Calculated properties

r²SCAN predicts that Mg4RhNiAuAg (R3m) ((1,1) superlattice) has a mean atomic volume of 16 A^3/atom.

PET-OMat-S (machine-learned potential) predicts that MnFeCo6Ga4 (Cmmm) ((2,2) superlattice) has a mean atomic volume of 12 A^3/atom.

r²SCAN predicts that ordered Hf0.5Zr0.5NiGe2 (P4mm) has a mean atomic volume of 16 A^3/atom.

GGA-PBEsol gives Nd2InTl (P4/mmm) a mean atomic volume of 28 A^3/atom.

EAM (force field) gives Ta2MoFe (P4/mmm) a mean atomic volume of 15 A^3/atom.

GGA-PBEsol gives Fe2CoAl2Ga2 (Cmm2) (2 + 2 superlattice) a mean atomic volume of 13 A^3/atom.

GGA-PBEsol predicts that KGdSe2 (R-3m) has a mean atomic volume of 29 A^3/atom.

PET-OMat-S (machine-learned potential) gives Ta2VRu (P4/mmm) a mean atomic volume of 16 A^3/atom.

MACE-MPA-0 (machine-learned potential) gives Hf2CoNi (P2_1/m) a mean atomic volume of 16 A^3/atom.

GGA-PBEsol gives ordered AgAl0.5Ga0.5S2 (P3m1) ((1,1) superlattice) a mean atomic volume of 18 A^3/atom.

GGA-PBEsol predicts that TiMgGa (P6_3/mmc) has a mean atomic volume of 17 A^3/atom.

GGA-PBEsol gives TiCo (Pm-3m) a mean atomic volume of 13 A^3/atom.

r²SCAN predicts that TaMoRhCu5 (Cm) ((2,2) superlattice) has a mean atomic volume of 13 A^3/atom.

rev-vdW-DF2 gives GeS2 (P4_2/nmc) a mean atomic volume of 22 A^3/atom. Measurements on GeS2 (I-42d) find a volume of 22.88 Å³/atom (diffraction).

HSE gives BiTaO4 (I4_1/amd) a mean atomic volume of 16 A^3/atom. In the lab, BiTaO4 (Pnna) shows a volume of 13.72 Å³/atom (diffraction).

r²SCAN gives CrFeCoRu (I-4m2) ((3,3) superlattice) (remark: doubtful) a mean atomic volume of 13 A^3/atom.